Within GGA-PBE, a thin film exposing the (110) face of Ni$_{2}$MnSi (thickness ≈ 8 Å, V substituted for the outermost Mn) is found to have a mean distance to the nearest neighbour of 2.424 Å, a height between the outermost atoms of 6.224 Å and a distance from a replaced site to the nearest atom of the rest of the film of 2.464 Å.
diamond-cubic germanium (Fd$\bar{3}$m) was studied in r²SCAN, where its volume equals 22.8 Å³ per atom. Measurements on it find a volume of 22.64 Å³/atom (298 K, diffraction).